First-principles data

CuInSiS<sub>4</sub> in No. 82, ε<sub>biax</sub> = +1% in the (001) plane
functional: GGA-PBEsol
remark: without LO-TO splitting
highest-frequency Γ mode without LO–TO splitting: 517 cm^-1

ordered Rb<sub>2</sub>Se<sub>0.5</sub>Te<sub>0.5</sub> in No. 166
functional: HLE16
ε<sub>∞</sub> (isotropic average): 2.686
n<sub>avg</sub> (long-wavelength limit, mean over directions): 1.639

Ca<sub>2</sub>SrSn<sub>2</sub>O<sub>7</sub> in No. 139
functional: HSE
calculated band-gap energy: 3.93 eV

GaAl<sub>2</sub>P<sub>2</sub>Sb in No. 119
functional: MS2
remark: doubtful
hole conductivity effective mass (directional harmonic mean): 0.271 mₑ

V<sub>4</sub>MoAl in No. 123
functional: HSE
lowest zone-center optical phonon frequency (negative if imaginary): 80.16 cm^-1

MgCu<sub>2</sub>SnTe<sub>4</sub> in No. 82
functional: r²SCAN
average volume per atom: 30.0 Å³ per atom

ordered Cd<sub>0.5</sub>Hg<sub>0.5</sub>Se<sub>0.25</sub>Te<sub>0.75</sub> in No. 160
functional: Stillinger-Weber (force field)
lowest zone-center optical phonon frequency (negative if imaginary): 30.75 cm^-1

NbRhSn in No. 216
functional: GW (G₀W₀@HSE06)
calculated minimum direct energy gap: 1.541 eV

Hf<sub>2</sub>SnAs<sub>3</sub> in No. 115
functional: r²SCAN
E<sub>form</sub>: -0.67 eV/atom

Ag<sub>2</sub>HgGeS<sub>2</sub>Te<sub>2</sub> in No. 5
functional: r²SCAN
lowest zone-center optical phonon frequency (negative if imaginary): 22.80 cm^-1

LaAu2AgZn2 in P-3m1
functional: WC
average volume per atom: 19.5 Å³ per atom

calcium tin oxide in No. 161
functional: HSE
calculated band-gap energy: 4.01 eV
lab value: CaSnO3 (orthorhombic perovskite, Pnma): band gap 4.4 eV

EuSb2O4I in P4/mmm
functional: MACE-MPA-0 (machine-learned potential)
bulk modulus: 77 GPa

ScTiIr<sub>2</sub> in No. 65
functional: mBEEF
E<sub>form</sub>: -0.94 eV/atom

AuCuInGaTe4 in I-4
functional: HSE
average volume per atom: 30.3 Å³ per atom

beta-gallia, ε<sub>biax</sub> = +3% in the (010) plane
functional: r²SCAN
average volume per atom: 11.1 Å³ per atom
lab value: unstrained Ga2O3 (C2/m): volume 10.44 Å³/atom (273 K, diffraction)

HfPtPdCu in I-4m2
functional: rMS-RPBEl
calculated band-gap energy: 0.00 eV

CsAu<sub>3</sub>Te<sub>2</sub> in No. 164
functional: MACE-MPA-0 (machine-learned potential)
remark: doubtful: it relaxed to a cell whose proportions differ from the given one's by over 8%
bulk modulus: 12 GPa

CsK<sub>2</sub>OI in No. 123
functional: HSE
theoretical density: 3.437 g/cm3
average nearest-neighbour interatomic distance: 2.973 angstrom
cell parameter a: 5.413 angstrom
c lattice constant: 5.837 angstrom
average distance between K and its 2 nearest neighbours: 2.707 angstrom
average distance between Cs and its 2 nearest neighbours: 2.918 angstrom

lithium aluminum disulfide in No. 115
functional: B3LYP
calculated band-gap energy: 4.84 eV

Fe3Si in Fm-3m
functional: HSE
remark: doubtful
average volume per atom: 11.9 Å³ per atom
lab value: volume 11.34 Å³/atom (diffraction)

HfZnIn<sub>2</sub> in No. 123
functional: HSE
remark: without LO-TO splitting
highest-frequency Γ mode without LO–TO splitting: 178 cm^-1

AlBNAs in No. 25
functional: GGA-PBEsol
average volume per atom: 12.1 Å³ per atom

SrCdCu<sub>4</sub>O<sub>6</sub> in No. 25, ε<sub>biax</sub> = +3.6% in the (001) plane
functional: HSE
average volume per atom: 13.1 Å³ per atom